Formula; Symmetry; Case; Functional; Remark; Result; measured
AgAl7; P4/mmm; neutral Al vacancy (site 4 of 4), 32-atom cell; r²SCAN; -; mean density of states in a window of roughly ±0.4 eV centred on EF 0.364 states/eV per atom; -
intermetallic Ca3LaNi8; R3m, No. 160; neutral vacant calcium site (next to 3 Ca, 1 La and 12 Ni), relative to the pure elements, supercell of 36 atoms; r²SCAN+rVV10; doubtful: it includes the strain energy of another functional's geometry; ΔEf 0.90 eV; -
imiterite (Ag2HgS2); P21/c, No. 14; (010) surface plane, thickness t = 15.7 Å; HSE06; -; surface energy γ 0.39 J m⁻²; -
SbSc4SnTe2; P2/m, No. 10; bromine replacing tellurium (site 1 of 2), doped with 25% bromine; HLE17; -; mean density of states in a window of roughly ±0.4 eV centred on EF 0.631 states/eV per atom; -
Mg2AlGa3O8 (magnesium aluminum gallium oxide); R-3m, No. 166; -; PBEsol; -; mean atomic volume 10.2 Å3/atom; -
ScHfN2 (scandium hafnium nitride); P4/mmm, No. 123; (110) surface plane, thickness t = 9.0 Å; LDA; doubtful: it includes the strain energy of another functional's geometry; surface energy γ 1.88 J m⁻²; -
dilithium metasilicate; Cmc21, No. 36; -; PBEsol; -; mean atomic volume 9.8 Å3/atom; volume = 9.84 Å³/atom (diffraction)
intermetallic PdAu3Sn6 (11-20); P3m1, No. 156; thickness t = 4.5 Å; r²SCAN; -; mean density of states in a window of roughly ±0.2 eV centred on EF 0.558 states/eV per atom; -
AgIrO6PdPt; R3, No. 146; -; r²SCAN+D3(BJ)-ATM; -; enthalpy of formation -0.42 eV atom⁻¹; -
intermetallic Nb4Pt (100); Fmmm, No. 69; thickness t = 3.4 Å; PBEsol; -; surface energy γ 2.66 J m⁻²; -
TiWCr2N2 (titanium tungsten chromium nitride); P4mm, No. 99; -; r²SCAN; -; "unit cell dimension a 2.940 angstrom; length of lattice vector c 7.217 angstrom"; -
tin(IV) oxide; P63/mmc, No. 194; -; r²SCAN; doubtful; harmonic mean of the directional hole effective masses 3.512 mₑ; -